Simulation summary

δ-GaSe in P63mc (-1% uniaxial strain along [11-20]) was studied in PBEsol+D3, where its energy relative to the unstrained cell equals 0.719 meV/atom and its uniaxial stress, positive in tension equals -0.900 GPa. NaYSeTe in #24 (+1.6% (001) biaxial strain, out-of-plane dimension fixed) was studied in LDA, where its calculated band gap equals 2.04 eV. BeZnTe2 in Pmn21 (-2.4% uniaxial strain along [001]) was studied in GGA-PBEsol, where its volume equals 24.6 Å³/atom. Sc2InGaN4 in #160 (uniaxial strain ε = +2.4% along [0001]) was studied in SCAN+rVV10, where its energy relative to the unstrained cell equals 7.464 meV/atom and its uniaxial stress, positive in tension equals 9.502 GPa. Within HSE, CaAgInSe3 in #8 is found to have a mean distance from the Ca site to its 4 nearest neighbours of 2.841 Å. Within GGA-PBEsol, Cs3SO4F in #215 is found to have an electron effective mass of 0.45 m_e. Within HSE, VAg in #129 (under 16 GPa pressure) is found to have a lowest optical phonon at the zone centre (negative if imaginary) of 148.6 cm⁻¹. Within MACE-MPA-0 (machine-learned potential), AlGaSbBi in I212121 is found to have a volume of 31.4 Å³/atom. In2GaAlP4 in #115 was studied in GGA-PBEsol (remark: doubtful), where its mean electronic relative permittivity equals 10.40 and its long-wavelength refractive index (mean over directions) equals 3.225. Within HSE, BaCoS2O8 in C2/m is found to have a lowest optical phonon at the zone centre (negative if imaginary) of -265.9 cm⁻¹. Within GGA-PBEsol, Al3BP4 in #38 (remark: doubtful) is found to have a static dielectric constant of 11.2. Lu4C2SbAs in P-6m2 was studied in MS-PBEl, where its density of states within about 0.2 eV of the Fermi level equals 0.269 states/eV per atom. Hf2WN in #71 was studied in HSE, where its calculated band gap equals 0.00 eV. MgSn2S2Se in Immm (on the lattice of MgPb2S2Se) was studied in r2SCAN0, where its calculated smallest direct gap equals 1.944 eV. Within HISS, L12 Pd3Sn (+2% (110) biaxial strain) is found to have a volume of 16.2 Å³/atom. In the lab, unstrained Pd3Sn (Pm-3m) shows a volume of 15.61 Å³/atom (diffraction). Within LDA, MgRuO4 in #30 (+1.6% (001) biaxial strain) is found to have a volume of 10.3 Å³/atom.